DFT results

PtSbTe (P2_13, #198), copper on the platinum site, 1 in 8 by PBEsol → density of states within about 0.4 eV of the Fermi level 0.416 states/eV per atom
Au8Ag3In2 (Cmmm, #65) by r2SCAN → lowest optical phonon at the zone centre (negative if imaginary) 38.45 cm⁻¹
barium disilicide (P4_332, #212), neutral interstitial potassium, 24-atom cell, Si-rich by r2SCAN → formation energy 4.63 eV
YTeBr (Pmmn, #59), two-dimensional (2D) nanosheet, 2 layers by HSE06+D3 → cleavage energy 0.17 J/m²
YZr2Ga(010) surface (Cmcm, #63), 10.3 Å film by LDA → calculated band gap 0.00 eV
WTlOBr4 (C2/m, #12) by r2SCAN+rVV10 → lattice constant a 12.98 Å, lattice constant b 3.782 Å, lattice constant c 7.775 Å
Ti5Si (Cmmm), Mo substituting for Ti (site 1 of 3), 1 in 30 by WC → density of states within about 0.4 eV of the Fermi level 1.312 states/eV per atom
ordered Cd0.25Zn0.75Se0.25Te0.75 (R3m, #160), indium on the cadmium site, 1 in 4 by HSE06 → calculated widest gap near the Fermi level 1.100 eV, calculated gap between filled and empty levels 0.000 eV
Na3LuCl6(10-10) surface (R-3, #148), 8.1 Å film by HSE06 → calculated band gap 6.00 eV
Pt4B(0001) surface (R-3m, #166), 21.0 Å film by PBEsol → surface energy 1.49 J/m²
NiAs-type aluminium phosphide, niobium on the aluminum site, 1 in 24 by rev-vdW-DF2 → density of states within about 0.4 eV of the Fermi level 0.223 states/eV per atom
Sn3SiO8 (P-4m2) by PBEsol (remark: doubtful) → hole mass (harmonic mean over directions) 3.413 m_e
PbSeO4 (P21/c), (001) surface, 3.5 Å film by HISS+SOC → calculated smallest direct gap 5.605 eV; vs experiment: bulk PbSeO4 (P21/c): band gap = 4.3 eV (powder, diffuse reflectance)
BeGeN2, (110) surface slab, about 7 Å thick (on the ordered crystal's own axes) by r2SCAN → ionization energy 6.07 eV
Pd8AuIn2(001) surface (C2/m, #12), 18.1 Å film by r2SCAN+SOC → work function 4.47 eV
Cu3Nb2O8 (P-1, #2) by PBEsol (remark: not the ground state; doubtful: the moment doesn't fit the electron count, so bands are partly filled on this k-mesh) → density of states within about 0.4 eV of the Fermi level 0.296 states/eV per atom, spin polarisation near the Fermi level -8.28 %, largest spin moment on one atom 0.541 μB; vs experiment: ordered moment = 0.69 μB (triclinic, polar helicoidal magnetic phase, powder, for Cu, 1.6 K)